According to LC-ωPBE, IrAlF6 (space group R-3) has a calculated band-gap energy of 10.66 eV.
At the MACE-MPA-0 (machine-learned potential) level, RuCu8 (space group I4/mmm) shows a B0 of 145 GPa.
According to CHGNet 0.3.0 (machine-learned potential), Zr2PdSi2 (space group Immm) (at a pressure of 1.5 GPa) has a mean atomic volume of 17.0 Å^3/atom.
At the r2SCAN level, Ba4PbSeI2 (space group P2/m) (-1.5% isotropic strain within the (001) plane) shows a longest Pb bond length in the first coordination shell of 3.383 Å and a strain component in the direction normal to (001) of 1.435 %.
At the GW (G0W0@r2SCAN) level, YAuOS (space group Cmme) (+2% (001) biaxial strain, out-of-plane dimension fixed) shows a calculated minimum direct energy gap of 1.099 eV.
At the r2SCAN level, Co5Al2In (space group Cmmm) shows a mean atomic volume of 12.4 Å^3/atom.
According to PBEsol, Ba3Hg4Ge2 (space group C2/m) has a calculated band-gap energy of 0.00 eV.
According to MACE-MPA-0 (machine-learned potential), CsNa2Bi (space group Fm-3m) has an aggregate compressional wave velocity VP of 2.740 km/s, a polycrystalline transverse sound velocity of 1.494 km/s and a Debye temperature from elastic constants of 151.0 K.
At the PBEsol level, Au8AgIn2 (space group C2/m) shows a mean atomic volume of 17.7 Å^3/atom.
At the PBEsol level, Sr3AsClBr2 (space group P4/mmm) shows a ΔHf of -1.99 eV per atom.
According to HSE06, Na3ReO4 (space group Imm2) (remark: doubtful: it includes the strain energy of another functional's geometry) has a ΔHf of -1.52 eV per atom.
At the PBEsol level, NaPbCoH6 (space group F-43m) shows a mean atomic volume of 10.1 Å^3/atom.
According to MS-B86bl, hexagonal uranium disilicide (+2% isotropic strain within the (10-10) plane) has a mean atomic volume of 17.8 Å^3/atom. As measured, unstrained USi2 (P6/mmm) has a volume of 20.08 Å³/atom (diffraction).
According to HSE06+BSE, LaAlTiO5 (space group C2/c) (remark: doubtful) has an Eb^exc of the direct-exciton ground state of 0.923 eV and a refractive index n at 589 nm with electron-hole interaction of 2.075.
According to PBEsol, Sn2Ge2Pb3 (space group R3m) has a ΔHf of 0.21 eV per atom.
According to PBEsol, MnCo4In3 (space group R-3m) (+0.5% isotropic strain within the (0001) plane) has a DOS within ~0.2 eV of EF of 0.727 states/eV per atom, a spin polarisation near the Fermi level of 16.71 %, a largest on-site spin moment of 3.206 μ_B, an E_strain of 0.679 meV/atom and an average of the two in-plane principal stresses (tension taken as positive) of 1.590 GPa.
According to PET-OMAD-S (machine-learned potential), B3Al4As6Sb (space group Imm2) has a ΔHf of -0.03 eV per atom.
At the BEEF-vdW level, Mn4Ru8SbAs3 (space group Pm-3m) (-2.25% uniaxial strain along [001], other dimensions held) shows a DOS within ~0.4 eV of EF of 0.597 states/eV per atom, a spin polarisation near the Fermi level of 81.97 %, a largest on-site spin moment of 3.470 μ_B, an E_strain of 7.332 meV/atom and a uniaxial stress (+ tensile, − compressive) of -7.441 GPa.
According to PBEsol, HfFe2B2 (space group I4/mmm) (+1.5% isotropic strain within the (001) plane) has a strain component in the direction normal to (001) of -1.218 %.
At the MACE-MPA-0 (machine-learned potential) level, AgCd2GaTe4 (space group I-42m) shows a single-crystal elastic constant C44 of 18.70 GPa, a Voigt-Reuss-Hill Poisson ratio ν_VRH of 0.334, an aggregate compressional wave velocity VP of 3.051 km/s, a polycrystalline transverse sound velocity of 1.525 km/s and a Debye temperature from elastic constants of 156.7 K.
At the LDA level, FeB-type hafnium monosilicide shows a DOS within ~0.4 eV of EF of 0.268 states/eV per atom.
At the MACE-MPA-0 (machine-learned potential) level, Mg2PtSn (space group Cmc2_1) shows a ΔHf of -0.58 eV per atom.
According to r2SCAN, K2MnF4 (space group I4/mmm) (remark: doubtful: two programs disagree under PBEsol) has a calculated band-gap energy of 2.09 eV.
At the LDA (VWN) level, Ga2GeN (space group P6_3/mmc) (at a pressure of 9 GPa) shows a DOS within ~0.2 eV of EF of 0.331 states/eV per atom.